DFT results

Within DFT-HSE06, Au5 V3 in Amm2 is found to have a magnetic moment of 1.14 μB per atom.
GdCuMnGe2 in I-4m2 (-3.6% biaxial strain in the (100) plane, other dimensions held) was studied in DFT-PBEsol, where its magnetic moment equals 2.00 μB per atom.
Within DD-PBE0, Ca2 Mn1 O6 Zr1 in Fm-3m (cell parameters taken from Sr$_2$ZrMnO$_6$) is found to have a magnetic moment of 0.30 μB per atom.
Within OFR2, Au2 Ga1 Ni1 in P4/mmm (cell parameters taken from Ir$_2$NiGa) is found to have a magnetic moment of 0.00 μB per atom.
Mn2 S6 Ta1 in C2/m was studied in optB86b-vdW, where its magnetic moment equals 0.58 μB per atom.
Within vdW-DF-cx, Y2MnV3Al4C2 in Fmmm (remark: not the ground state) is found to have a magnetic moment of 0.19 μB per atom.
Within DFT-r2SCAN, Co3 Mn4 Ni1 in P4/mmm is found to have a magnetic moment of 2.14 μB per atom.
A-gadolinium(III) oxide was studied in DFT-r2SCAN, where its magnetic moment equals 2.80 μB per atom.
MnW3B8 in Fmmm was studied in r2SCAN+rVV10 (remark: not the ground state), where its magnetic moment equals 0.35 μB per atom.
Ce1 Cu1 O1 Te1 in P4/nmm was studied in DFT-r2SCAN, where its magnetic moment equals 0.25 μB per atom.
Within DFT-HSE06, Co4 Rh1 Zr1 in F-43m is found to have a magnetic moment of 1.16 μB per atom.
MnAlO3 in R-3 was studied in DFT (LDA) (remark: not the ground state), where its magnetic moment equals 0.80 μB per atom.
Ni2 Si2 V1 in I4/mmm was studied in TPSS, where its magnetic moment equals 0.21 μB per atom.
Within SOGGA, Au1 Pt1 Ru1 V1 in Pmmm (under biaxial strain of +1.5% in the (100) plane) is found to have a magnetic moment of 0.11 μB per atom.
Within DFT-PBEsol, N6 Ta2 Ti1 V3 in P3m1 (cell parameters taken from TiTa$_2$Nb$_3$N$_6$) is found to have a magnetic moment of 0.06 μB per atom.
Within DFT (LDA), L12 Ni$_3$Pd is found to have a magnetic moment of 0.55 μB per atom. Experimentally, Ni0.75Pd0.25 (alloy, Fm-3m) has a saturation moment per atom of 0.59 μB.